Task: estimate the PET-MAD-S 1.6 (machine-learned potential) result for Li7Ag2N3 (space group R-3m, no. 166).
Answer: Hill-averaged shear modulus G_H 37.81 GPa, VRH-averaged elastic modulus E 94.83 GPa, elastic stiffness coefficient c11 109.7 GPa, elastic stiffness coefficient c12 36.17 GPa, elastic stiffness coefficient c13 16.11 GPa and elastic stiffness coefficient c33 245.6 GPa

Task: estimate the PBEsol result for ordered CdS0.5Se0.25Te0.25 (space group R3m, no. 160).
Answer: Hill-averaged shear modulus G_H 13.67 GPa, VRH-averaged elastic modulus E 37.72 GPa, elastic stiffness coefficient c11 74.16 GPa, elastic stiffness coefficient c12 44.84 GPa and elastic stiffness coefficient c13 37.54 GPa

Q: What does SevenNet-0 (machine-learned potential) give for PdCrSb2 (space group P-3m1, no. 164)?
A: The Hill-averaged shear modulus G_H is 18.82 GPa, the VRH-averaged elastic modulus E is 53.09 GPa, the elastic stiffness coefficient c11 is 107.4 GPa, the elastic stiffness coefficient c12 is 93.47 GPa, the elastic stiffness coefficient c13 is 83.99 GPa and the elastic stiffness coefficient c33 is 169.2 GPa.

Q: What does SevenNet-l3i5+D3(BJ) (machine-learned potential) give for ordered Hf0.5Zr0.5Ge0.5Si0.5O4 (space group I-4, no. 82)?
A: The Hill-averaged shear modulus G_H is 88.88 GPa, the VRH-averaged elastic modulus E is 236.3 GPa, the elastic stiffness coefficient c11 is 378.1 GPa, the elastic stiffness coefficient c12 is 185.0 GPa, the elastic stiffness coefficient c13 is 156.7 GPa and the elastic stiffness coefficient c33 is 331.9 GPa.

Task: estimate the SevenNet-0+D3(BJ) (machine-learned potential) result for LuTlAsCl (space group R3m, no. 160).
Answer: Hill-averaged shear modulus G_H 13.86 GPa, VRH-averaged elastic modulus E 36.81 GPa, elastic stiffness coefficient c11 61.04 GPa, elastic stiffness coefficient c12 25.70 GPa, elastic stiffness coefficient c13 24.94 GPa and elastic stiffness coefficient c33 49.94 GPa

Task: estimate the PET-OMAD-S (machine-learned potential) result for AlIn5As6 (space group Cm, no. 8).
Answer: Hill-averaged shear modulus G_H 26.14 GPa, VRH-averaged elastic modulus E 67.69 GPa, Poisson's ratio (Voigt–Reuss–Hill average) 0.295, theoretical Vickers hardness (H_v, empirical model) 3.947 GPa, longitudinal sound velocity v_l (polycrystalline) 4.106 km/s and v_t (polycrystal) 2.215 km/s

Task: estimate the EAM (force field) result for ordered W0.5Mo1.5PtAg (space group Pm, no. 6).
Answer: Hill-averaged shear modulus G_H 34.10 GPa and VRH-averaged elastic modulus E 94.69 GPa

Q: What does PET-OMAD-S (machine-learned potential) give for ordered In0.6Ga0.2Al0.2P0.4As0.6 (space group Cm, no. 8)?
A: The Hill-averaged shear modulus G_H is 30.52 GPa, the VRH-averaged elastic modulus E is 78.70 GPa, the maximum zone-centre vibrational frequency of the computational cell is 380.0 cm-1, the energy of mixing ΔE_mix (reference states: In4AlP2As3 and Ga4AlP2As3, both in space group Cm) is 5.694 meV per atom, the Poisson's ratio (Voigt–Reuss–Hill average) is 0.289 and the theoretical Vickers hardness (H_v, empirical model) is 4.609 GPa.

Q: What does PBE give for rhombohedral perovskite LaAlO3?
A: The Hill-averaged shear modulus G_H is 62.68 GPa, the VRH-averaged elastic modulus E is 168.5 GPa, the elastic stiffness coefficient c11 is 288.5 GPa, the elastic stiffness coefficient c12 is 164.0 GPa, the elastic stiffness coefficient c13 is 85.16 GPa and the elastic stiffness coefficient c33 is 378.0 GPa.
When LaAlO3 (R-3c) is measured, the C11 is 337 GPa (Brillouin scattering and ultrasound), the C12 is 151 GPa (Brillouin scattering and ultrasound), the C13 is 93 GPa (Brillouin scattering and ultrasound) and the C33 is 411 GPa (Brillouin scattering and ultrasound).

Q: What does PBEsol give for ordered Ba0.5Sr0.5Hf0.5Ti0.5O3 (space group Pmm2, no. 25)?
A: The Hill-averaged shear modulus G_H is 91.09 GPa, the VRH-averaged elastic modulus E is 227.8 GPa, the maximum zone-centre vibrational frequency of the computational cell is 788.4 cm-1, the Poisson's ratio (Voigt–Reuss–Hill average) is 0.251, the longitudinal sound velocity v_l (polycrystalline) is 6.315 km/s and the v_t (polycrystal) is 3.642 km/s.

Q: What does MACE-MPA-0 (machine-learned potential) give for MoSi3C4 (space group P3m1)?
A: The Hill-averaged shear modulus G_H is 116.7 GPa, the VRH-averaged elastic modulus E is 290.5 GPa, the elastic stiffness coefficient c11 is 360.7 GPa, the elastic stiffness coefficient c12 is 99.86 GPa, the elastic stiffness coefficient c13 is 100.1 GPa and the elastic stiffness coefficient c33 is 388.4 GPa.

Q: What does MACE-MPA-0 (machine-learned potential) give for Ta3NbAs6P2 (space group Cm)?
A: The Hill-averaged shear modulus G_H is 76.91 GPa, the VRH-averaged elastic modulus E is 196.6 GPa, the maximum zone-centre vibrational frequency of the computational cell is 295.4 cm-1 and the energy of mixing ΔE_mix (reference states: Nb2As3P and Ta2As3P, both in space group C2/m) is -4.297 meV per atom.